Computed values

According to PET-OMat-S (machine-learned potential), Ti10AlGa [C2/m] has an incompressibility of 105 GPa.

According to PET-OMat-S (machine-learned potential), ZnYPd2 [P4/mmm] has an incompressibility of 101 GPa.

At the PET-MAD-S 1.6+D3(BJ) (machine-learned potential) level, CdHg2Zn3Te6 [P3m1] shows an incompressibility of 45 GPa.

At the SevenNet-0 (machine-learned potential) level, Au2CuSn [R3m] shows an incompressibility of 89 GPa.

At the PBEsol level, ScCu2GaO4 [P-3m1] shows an incompressibility of 155 GPa.

At the PBEsol level, NiRhCu8 [P2/m] shows an incompressibility of 186 GPa.

According to PET-OMat-S (machine-learned potential), In7P4As2Sb [R3m] has an incompressibility of 50 GPa.

At the MACE-MPA-0 (machine-learned potential) level, LaY2Tl3S3TeSe2 [Cm] shows an incompressibility of 33 GPa.

At the PBEsol level, LaRuIrB2 [I-4m2] shows an incompressibility of 134 GPa.

At the PET-OMAD-S (machine-learned potential) level, La2Ru2GeSi [P4mm] shows an incompressibility of 84 GPa.

At the rVV10 level, In2SrCl2Br2 [C2/m] shows an incompressibility of 20 GPa.

At the PBEsol level, Rh7Ga [Fm-3m] shows an incompressibility of 274 GPa.

At the PET-OMAD-S (machine-learned potential) level, Ag2Si [Immm] shows an incompressibility of 111 GPa.

At the SevenNet-0 (machine-learned potential) level, ZrNbN2 [Pmma] shows an incompressibility of 296 GPa.

According to r²SCAN, MgAs2 [I4_122] has an incompressibility of 43 GPa.

According to PBEsol, scheelite-type HfGeO4 has an incompressibility of 236 GPa. As measured, HfGeO4 (I41/a) has a bulk modulus of 242 GPa (high-pressure angle-dispersive powder X-ray diffraction).

According to PET-OMAD-S+D3(BJ) (machine-learned potential), Hf2TiS5Se [Cm] has an incompressibility of 49 GPa.

According to AFQMC, zinc-blende Si0.5Ge0.5 has an incompressibility of 94 GPa.

At the PET-OMat-S (machine-learned potential) level, NbNiSi [P63mc] shows an incompressibility of 190 GPa.

At the PET-MAD-S 1.6 (machine-learned potential) level, Mg2ZnC3N6 [C2/m] shows an incompressibility of 104 GPa.

At the optB88-vdW level, LiHg2TlSe2S2 [C2] shows an incompressibility of 37 GPa.

At the PBEsol level, Hf2Ta2C3 [I4/mmm] shows an incompressibility of 252 GPa.

At the PET-MAD-S 1.6 (machine-learned potential) level, GeSi9C2 [Pmm2] shows an incompressibility of 116 GPa.

According to PBEsol, Ni2CuIn4 [I4/mmm] has an incompressibility of 106 GPa.

According to MACE-MPA-0 (machine-learned potential), ZnInAsSe [R3m] has an incompressibility of 54 GPa.

According to HSE06, BaSrPt2Ga2Sn4 [Amm2] has an incompressibility of 68 GPa.

At the PET-OMAD-S (machine-learned potential) level, YScCSe [P-6m2] shows an incompressibility of 105 GPa.

According to PET-OMAD-S (machine-learned potential), Na2MgSnTe4 [P2/m] has an incompressibility of 31 GPa.

At the PET-OMat-S (machine-learned potential) level, La3CoAl3Si2 [P-62m] shows an incompressibility of 75 GPa.

According to MACE-MPA-0 (machine-learned potential), Pt4P3N5 [R3] has an incompressibility of 116 GPa.

According to MACE-MPA-0 (machine-learned potential), Pd4CuAuSn4 [C2/m] has an incompressibility of 85 GPa.

At the PBEsol level, CaLa2Cu [R-3m] shows an incompressibility of 24 GPa.